With SevenNet-l3i5 (machine-learned potential), we obtain for AuAgO2 (No. 166) a volume of 16 Å³/atom.

As measured, PtP2 (Pa-3) has a volume of 15.40 Å³/atom (diffraction). With r2SCAN, we obtain for pyrite platinum diphosphide a volume of 16 Å³/atom.

Measurements on unstrained USn3 (Pm-3m) find a volume of 24.49 Å³/atom (diffraction). With SevenNet-0 (machine-learned potential), we obtain for USn3 (No. 123) ((110) in-plane biaxial strain of +1.5%) a volume of 25 Å³/atom.

With r2SCAN, we obtain for Ru2CuAl6 (C2/m) (at 10 GPa) a volume of 13 Å³/atom.

Experiment gives unstrained PtMn (P4/mmm) a volume of 14.66 Å³/atom (diffraction). With HSE06, we obtain for PtMn (No. 123) (+1.5% [100] uniaxial strain) a volume of 15 Å³/atom.

Calculations on Mg4Hf4Cu3AgZn4 (No. 215) with r2SCAN yield a volume of 17 Å³/atom.

Calculations on NbRuCo4 (No. 216) ((111) in-plane biaxial strain of -0.75%) with PBEsol yield a volume of 12 Å³/atom.

Calculations on TaMnRh6 (No. 123) with PBEsol yield a volume of 14 Å³/atom.